- YZrMo4 in F-43m, neutral Y vacancy (VY), supercell of 24 atoms: DFT-r2SCAN electronic DOS in a window of about ±0.4 eV centered on the Fermi energy 1.017 states/eV per atom
- Ni2In3 in P-3m1, Ni-site Ta (TaNi), 1 out of 12: DFT-r2SCAN lattice constant a 4.436 Å, cell length c 5.329 Å, mean dopant-site bond length (CN = 11) 2.814 Å, ΔV_atom/V_atom 3.227 %
- FeCoPt4Ni2 in I4/mmm: DFT-PBEsol lattice constant a 3.779 Å, cell length c 14.56 Å, crystal density 16.17 g/cc, ⟨d_NN⟩ 2.621 Å, closest atom–atom distance 2.621 Å
- SrZnO2 in R-3m: MACE-MPA-0+D3(BJ) (machine-learned potential) E_f -2.14 eV per atom
- SrPdSb in P6_3/mmc, neutral B interstitial (B(i)), supercell of 24 atoms: AM05 (remark: doubtful) electronic DOS in a window of about ±0.4 eV centered on the Fermi energy 0.350 states/eV per atom
- Lu2GeSiO7 in Cm, neutral Lu vacancy (VLu), 33-atom supercell, elemental reference states: r2SCAN+rVV10 (remark: doubtful: it includes the strain energy of another functional's geometry) defect formation energy 15.61 eV
- WPt5Cu4 in P4/mmm, (101) surface plane, thickness t = 10.9 Å: DFT-r2SCAN work function φ 5.01 eV
- NiCu5 in P-3m1, (11-20) surface plane, thickness t = 6.3 Å: WC (remark: doubtful: it includes the strain energy of another functional's geometry) specific surface energy 2.39 J/m^2
- ScAgZn2 in Fm-3m: PET-OMat-S (machine-learned potential) mean atomic volume 16.9 Å^3/atom
- hexagonal WS2, W-site Lu (LuW), 1 out of 8: HSE06+D3(BJ) (remark: doubtful: the cell isn't fully relaxed) calculated maximum bandgap in the neighbourhood of the Fermi energy 0.552 eV, calculated HOMO-LUMO gap 0.000 eV [experiment: WS2 (layered van der Waals crystal, P63/mmc): band gap = 1.4 eV (300 K, ionic liquid-gated ambipolar transistor transfer curves)]
- LiMnF4 in P2_1/c, (110) surface plane, thickness t = 8.5 Å: DFT-HSE06 total magnetic moment per atom 0.67 μB/atom
- HfO2 in Pbcn, O-site N (NO), 1 out of 16: revPBE0 (remark: doubtful) calculated maximum bandgap in the neighbourhood of the Fermi energy 3.638 eV [experiment: undoped HfO2 (monoclinic, P21/c): band gap = 5.7 eV]
- TiCoSi in P4/nmm, neutral Co vacancy, 24-atom cell: mBEEF electronic DOS in a window of about ±0.4 eV centered on the Fermi energy 0.647 states/eV per atom
- Y2TeS in P63/mmc: r2SCAN+SOC electronic DOS in a window of about ±0.4 eV centered on the Fermi energy 0.320 states/eV per atom
- PtAgF6 in R-3: DFT-r2SCAN lattice constant a 5.063 Å, cell length c 14.69 Å
- Ti6Ga2O in Fm-3m: DFT-PBEsol E_f -0.95 eV per atom
- Co5Pt2 in C2/m, (001) surface plane, thickness t = 11.4 Å: MACE-MPA-0 (machine-learned potential) specific surface energy 2.18 J/m^2
- Cs2KI3 in P-3m1, (11-20) surface plane, thickness t = 10.5 Å: EV93 electron affinity 1.63 eV
- Ti5In4, (110)-oriented film, ≈7-Å-thick layer: DFT-PBEsol calculated band gap 0.00 eV
- Cu2Al in P-3m1, (10-10) surface plane, thickness t = 14.2 Å: DFT-PBEsol (remark: doubtful: the cells may differ in a second way, such as a distortion that only some of them made, so their differences needn't come from the stated change) electronic DOS in a window of about ±0.2 eV centered on the Fermi energy 0.319 states/eV per atom
- Sc5AlN6 in P-3m1: DFT-HSE06 calculated maximum bandgap in the neighbourhood of the Fermi energy 1.090 eV, calculated HOMO-LUMO gap 1.090 eV
- In2Ga5AlP8 in P3m1, neutral Ga vacancy (VGa) (site 4 of 5), supercell of 48 atoms: r2SCAN+D3(BJ)-ATM highest spin magnetic moment among all atomic sites 0.410 Bohr magnetons
- ordered Nb3Se1.5S0.5 in Amm2: MS-B86bl (remark: doubtful: it includes the strain energy of another functional's geometry) enthalpy of mixing ΔH_mix from the I4/mmm end members Nb3Se2 and Nb3S2 -1.646 meV atom⁻¹
- InSb2Se in P-1, (010) surface plane, thickness t = 20.9 Å: DFT-PBEsol specific surface energy 0.06 J/m^2